BaLaMn2S5 in P4/mmm (at 4 GPa) was studied in HSE06, where its largest spin moment on one atom equals 4.060 μB.
Measurements on unstrained F3MnTl (Pm-3m) find an ordered moment of 4.9 μB (for Mn, neutron powder diffraction). F3MnTl in Pm-3m, cubic (+1% uniaxial strain along [001]) was studied in PBEsol, where its largest spin moment on one atom equals 4.478 μB, its magnetocrystalline anisotropy (positive for an easy axis) equals -0.001 meV/atom, its magnetocrystalline anisotropy per volume (positive for an easy axis) equals -0.011 MJ/m³, its orbital moment of the most magnetic element equals -0.001 μB, its energy relative to the unstrained cell equals 0.236 meV/atom and its uniaxial stress, positive in tension equals 0.795 GPa.